Simulation summary

crystal & symmetry & functional & remark & mean atomic volume [Å^3/atom] & expt. \\
\hline
hexagonal lanthanum oxysulphide & - & GGA-PBE & - & 20.0 & volume = 19.70 Å³/atom (diffraction) \\
fluorite-type purple gold & - & GGA-PBEsol & - & 18.1 & volume = 18.00 Å³/atom (diffraction) \\
HfTiZr$_2$O$_8$ & C222 & SevenNet-0 (machine-learned potential) & - & 14.0 & - \\
V$_3$IrO$_8$ & P2/m & PET-OMat-S (machine-learned potential) & doubtful: it relaxed to a cell whose proportions differ from the given one's by over 8% & 10.5 & - \\
Cs2CoS2 & Ibam & MACE-MPA-0 (machine-learned potential) & doubtful: it relaxed to a cell whose proportions differ from the given one's by over 8% & 33.1 & - \\
ZrTiO4 & P2/c & PET-MAD-S 1.6 (machine-learned potential) & - & 12.9 & - \\
Lu$_2$ScAlO$_6$ & R3 & MACE-MPA-0 (machine-learned potential) & - & 11.9 & - \\
GaInO$_3$ & R3 & SevenNet-l3i5 (machine-learned potential) & - & 12.0 & GaInO3 (P63/mmc): volume = 11.42 Å³/atom (diffraction) \\
Mn$_3$Ir & P6$_3$/mmc & GGA-PBE & - & 11.7 & - \\
Al$_2$PAs & P3m1 & SCAN & - & 21.6 & - \\
Cd$_2$HgZn$_2$SeS$_4$ & Cm & GGA-PBE & - & 24.4 & - \\
Li$_2$ScInO$_4$ & I$\bar{4}$m2 & r²SCAN & - & 10.5 & - \\
NaNbO3 & R3c & DFT-LDA & - & 11.6 & volume = 11.93 Å³/atom (84 K, diffraction) \\
Hf$_4$TiSnS$_{12}$ & P$\bar{1}$ & r2SCAN+D3(BJ) & - & 21.9 & - \\
LaI$_3$ (lanthanum triiodide) & R$\bar{3}$ & PBE+D3(BJ) & - & 46.2 & - \\
LiNbO3-type lithium metatantalate & - & DFT-LDA & - & 10.2 & volume = 10.56 Å³/atom (diffraction) \\
SnGe & F$\bar{4}$3m & MACE-MPA-0 (machine-learned potential) & - & 28.5 & - \\
cubic diamond (carbon) & - & PET-OMat-S (machine-learned potential) & - & 5.7 & volume = 5.67 Å³/atom (323 K, diffraction) \\
ZnHfO$_2$F$_2$ & Cm & GGA-PBE & - & 11.3 & - \\
Ca3Sr & Pm-3m & r²SCAN & - & 46.5 & - \\
Li$_3$PS$_4$ (lithium orthothiophosphate) & I$\bar{4}$2m & r2SCAN+rVV10 & - & 19.2 & - \\
W$_2$MoSi$_6$ & C2/m & SevenNet-l3i5 (machine-learned potential) & - & 13.7 & - \\
CsKH$_6$SnO$_6$ & R3 & MACE-MPA-0 (machine-learned potential) & - & 12.6 & - \\
WIrO$_4$ & Cmmm & GGA-PBE & - & 11.3 & - \\